DFT results

Experiment gives Rb2MoO4 (C2/m) a density of 3.85 g/cm³.
Q: What does DFT-r2SCAN give for Rb2MoO4 (Fd-3m)?
A: The volumetric mass density is 4.01 g/cm3, the formation energy with respect to competing phases is 64 meV atom⁻¹ and the atomization energy per atom is 4.85 eV/atom.

Task: estimate the DFT-r2SCAN result for Rh2CuSi (P4/mmm).
Answer: volumetric mass density 9.80 g/cm3, formation energy with respect to competing phases 43 meV atom⁻¹, atomization energy per atom 5.39 eV/atom and D(E_F) 0.37 per eV per atom

Task: estimate the PBEsol, harmonic result for Ba2Fe(CN)6 (P-3).
Answer: lowest zone-centre optic phonon wavenumber calculated with PBEsol (negative when imaginary) 72 cm^-1, highest zone-centre vibrational frequency in PBEsol neglecting LO–TO splitting 2103 cm^-1, lowest phonon frequency at cell-doubling q-points (PBEsol, negative if imaginary) 52 cm^-1, most negative phonon frequency (PBEsol, 0 if no imaginary modes) 0 cm^-1, maximum lattice vibrational frequency at the PBEsol level 2103 cm^-1 and PBEsol mean phonon frequency ⟨ω⟩ 535 cm^-1

Task: estimate the r2SCAN+rVV10 result for cubic perovskite RbSnBr3 (Pm-3m).
Answer: volumetric mass density 3.87 g/cm3, formation energy with respect to competing phases 61 meV atom⁻¹ and atomization energy per atom 3.02 eV/atom

Task: estimate the r2SCAN+rVV10 result for CdFe2Se4 (P222).
Answer: net magnetization 0.0 Bohr magnetons per atom

Task: estimate the r2SCAN+U result for Cs3Fe5O12 (Pm).
Answer: volumetric mass density 4.59 g/cm3 and formation energy with respect to competing phases 180 meV atom⁻¹

Q: What does DFT-r2SCAN give for ZrBeC (P-6m2)?
A: The volumetric mass density is 5.97 g/cm3, the formation energy with respect to competing phases is 39 meV atom⁻¹, the atomization energy per atom is 6.37 eV/atom and the D(E_F) is 0.05 per eV per atom.

Task: estimate the DFT-r2SCAN result for Ba4Cu3TeO12 (C2/m).
Answer: E_form -1.8 eV/atom

Q: What does DFT-r2SCAN give for LaGa6 (P4/nbm)?
A: The volumetric mass density is 6.50 g/cm3, the atomization energy per atom is 3.40 eV/atom and the D(E_F) is 0.17 per eV per atom.

Task: estimate the r2SCAN+rVV10 result for EuBiO4 (P2/c) (species: H2, start: crystal) (remark: the crystal is unstable).
Answer: energy liberated on incorporation of H2 3.13 eV per molecule

Task: estimate the DFT-r2SCAN result for Li6NbPS8 (F-43m).
Answer: net magnetization 0.0 Bohr magnetons per atom

Task: estimate the DFT-PBE result for Li2BaPt2 (P-3m1).
Answer: volumetric mass density 7.61 g/cm3, formation energy with respect to competing phases 251 meV atom⁻¹ and atomization energy per atom 3.63 eV/atom

Task: estimate the a learned potential, which relaxed it where DFT didn't result for SrC2O2N2 (Aea2).
Answer: MLIP-relaxed volume 11.77 Å³/atom, formation energy after relaxation with a machine-learned potential only -1.278 eV/atom and energy above the convex hull after relaxation with a machine-learned potential alone 125 meV atom⁻¹

In the lab, NaCu2O2 (Pnma) shows an ordered moment of 0.64 μB (isostructural to LiCu2O2, for Cu, quoted from earlier work).
Task: estimate the r2SCAN+rVV10 result for NaCu2O2 (Pnma) (remark: the magnetic order is undecided).
Answer: largest local moment 0.61 μB, saturation magnetization 0.00 T and FM stabilisation energy against the most favourable competing order -1 meV per magnetic atom

Task: estimate the DFT-r2SCAN result for Y2CoGe2 (C2/m).
Answer: calculated E_gap 0.0 eV

Task: estimate the crystal optics for second-harmonic generation (r2SCAN's bands, shifted to HSE06's gap) result for NaBe2(BO3)F2 (R32) (wavelength: 1064).
Answer: birefringence at 1064 nm 0.074 and shortest phase-matching SHG output wavelength 168 nm

Task: estimate the an optimally tuned hybrid with spin-orbit coupling result for Na5Ag2Cl7 (I4/mmm).
Answer: calculated E_gap 5.2 eV

Q: What does DFT-PBE give for LaDyRh2 (Fm-3m)?
A: The volumetric mass density is 9.69 g/cm3, the formation energy with respect to competing phases is 85 meV atom⁻¹ and the D(E_F) is 0.63 per eV per atom.

Task: estimate the DFT-r2SCAN result for Ni3BH2 (Cmcm).
Answer: net magnetization 0.0 Bohr magnetons per atom

Q: What does DFT-r2SCAN give for 2H-AgGaO2?
A: The E_form is -1.4 eV/atom.

Q: What does DFT-HSE06 give for LaB3O6 (C2)?
A: The calculated E_gap is 7.0 eV.

Q: What does DFT-PBE give for YbSiH6 (C2/c)?
A: The cell volume per atom is 8 Å³/atom.

In the lab, La2ZnTiO6 (P21/c) shows a band gap of 3.9 eV (powder, diffuse reflectance).
Task: estimate the DFT-HSE06 result for La2ZnTiO6 (R-3).
Answer: calculated E_gap 4.8 eV

Task: estimate the DFT-r2SCAN result for Gd2LuPt2 (P4/mbm).
Answer: volumetric mass density 12.37 g/cm3, formation energy with respect to competing phases 34 meV atom⁻¹, atomization energy per atom 5.83 eV/atom and D(E_F) 0.53 per eV per atom